Compound; Space group; System; Functional; Remark; Result; measured
indium mononitride (InN); R3m; -; PBEsol; -; volume 15.5 Å³ per atom; InN (P63mc): volume 15.39 Å³/atom (diffraction)
LaRu₁₂B₆; R3̄m; -; optB88-vdW; -; density of states within about 0.4 eV of the Fermi level 0.743 states/eV per atom; -
TiMo₂Si₃Ge₃; C2; -; r²SCAN; -; volume 14.4 Å³ per atom; -
Pb3CdSSe3; Imm2; -1% uniaxial strain along [100]; mTASK; -; theoretical band gap 1.58 eV; -
Pb₆HgSTe₆; R3m; -; r²SCAN; -; theoretical smallest direct gap 0.863 eV; -
Sn₃PtS₂Se₆; P2/m; -; MACE-MPA-0+D3(BJ) (machine-learned potential); -; volume 23.8 Å³ per atom; -
MgCdBeSnS₄; I4̄; -; PET-OMat-S (machine-learned potential); without LO-TO splitting; highest zone-center phonon 469 cm⁻¹; -
AgYS₂O₈; C2/m; -; r²SCAN; -; median energy of the optical transitions 11.65 eV; -
TlI-type stannous sulfide; -; -; PET-OMat-S (machine-learned potential); doubtful: it includes the strain energy of another functional's geometry; formation energy -0.44 eV per atom; SnS (Pnma): formation enthalpy -100 kJ/mol (298 K)
C2Cl6Zn; P21/c; at 2 GPa; r2SCAN+D3(BJ); -; electron effective mass 1.15 electron masses; -
CoGaAl2; Cmcm; -3% biaxial strain in the (010) plane; r²SCAN; -; volume 13.3 Å³ per atom; -
Pt₃GeS₄; Pmm2; -; PBEsol; -; lowest optical phonon at the zone centre (negative if imaginary) -25.68 cm⁻¹; -
In₁₃C₂; R3̄m; -; HSE06; -; theoretical band gap 0.00 eV; -
NbO2; C2/m; -; r²SCAN; -; "transverse speed of sound in a polycrystal 3.410 km/s; elastic Debye temperature 479.2 K"; "NbO2 (low-temperature phase (distorted rutile), I41/a): Debye temperature 596 K (from elastic constants); NbO2 (tetragonal, I41/a): transverse speed of sound 4.069 km/s (298 K, Hill average from single-crystal constants, ultrasonic pulse)"
Ta3Mo5; R32; -; r²SCAN; doubtful: two programs disagree under PBEsol; "refractive index at 589 nm 3.659; extinction coefficient at 589 nm 4.409"; -
TiMnPtIn; F4̄3m; lattice fixed to that of TiMnPtAl; PBEsol; -; magnetic moment 0.00 μB per atom; -
Ta₃W₃Ru₂; Immm; -; PBEsol; -; elastic Debye temperature 308.2 K; -
Hf₂Ta₂SSe₇; P3m1; -; r2SCAN+D3(BJ); -; volume 23.2 Å³ per atom; -
Mn₂NiSi; I4/mmm; -; PBEsol; -; lowest optical phonon at the zone centre (negative if imaginary) 119.1 cm⁻¹; -
PtPdSi₄; R3̄m; -; r²SCAN; -; formation energy -0.28 eV per atom; -
CdPbHg₄Se₂Te₄; C2; -; HSE06; -; "density 7.383 g/cm³; mean distance to the nearest neighbour 2.629 Å; lattice constant a 21.56 Å; lattice constant b 4.826 Å; lattice constant c 7.909 Å; β of the conventional cell 101.8 °"; -
AuGe₄; Ccce; (010) biaxial strain, ε = +1.2%; r²SCAN; -; "lattice constant a 6.027 Å; lattice constant b 10.58 Å; lattice constant c 6.038 Å; density 8.407 g/cm³; mean distance to the nearest neighbour 2.632 Å; shortest distance from Ge to its first shell of neighbours 2.616 Å"; -
W₂V₂S₅Te₃; P3m1; -; PBEsol+DMFT; -; "largest lasting moment of a d shell in the paramagnet 0.679 μB; largest instantaneous moment of a d shell 1.927 μB; mass enhancement of the quasiparticles 1.613"; -
NaLiMgZrSe₄; P2/m; -1.5% [100] uniaxial strain; PBEsol; -; volume 21.2 Å³ per atom; -